Simulation summary

Pb4Sn3S6Se (Cm), +1% uniaxial strain along [010] / DFT-HSE06 / volume 26.5 Å³/atom
HfZrW4Mo2C6 (Pm) / DFT-HSE06 / volume 11.6 Å³/atom
Ag2S3 (R-3m) / HSE06+D3(BJ) / volume 16.8 Å³/atom
CaGe4O9 (C2), -0.5% (010) biaxial strain / DFT-r2SCAN / volume 12.1 Å³/atom
BC5Cl2MnO5 (Fdd2), at a pressure of 2 GPa / rVV10 / volume 14.8 Å³/atom; vs experiment: BC5Cl2MnO5 (Fdd2) at ambient pressure: volume = 17.30 Å³/atom (173 K, diffraction)
Al3B4N7 (R3m), uniaxial strain ∥ [11-20]: -1% / DFT-PBEsol / volume 7.8 Å³/atom
Ba2CdO7Sn2 (I4/mmm), at a pressure of 10 GPa / GAM / volume 14.5 Å³/atom
AsNpSe (P4/nmm) / DFT (LDA) / volume 20.4 Å³/atom
Ba5Zn6 (P-6m2) / PET-OMat-S (machine-learned potential) / volume 32.1 Å³/atom
AgCNSe (Pnnm) / DFT-r2SCAN / volume 22.3 Å³/atom
Al3CuTi2W10 (Fmm2), +1.5% (001) biaxial strain / DFT-r2SCAN / volume 15.6 Å³/atom
BeHg3Te5Zn (Pm), -2% (001) biaxial strain / DFT-HSE06 / volume 30.5 Å³/atom
Mo4Ti3 (I4/mmm), at a pressure of 2.5 GPa / DFT-PBEsol / volume 15.3 Å³/atom
Cu3In2Pd3SbSn (Pm) / DFT-PBEsol / volume 17.6 Å³/atom
Ba5S6Sn (C2/m) / DFT-r2SCAN / volume 31.7 Å³/atom
C5FeO5 (C2/c), +1.2% (100) biaxial strain / r²SCAN+rVV10 / volume 15.0 Å³/atom; vs experiment: unstrained C5FeO5 (C2/c): volume = 16.01 Å³/atom (diffraction)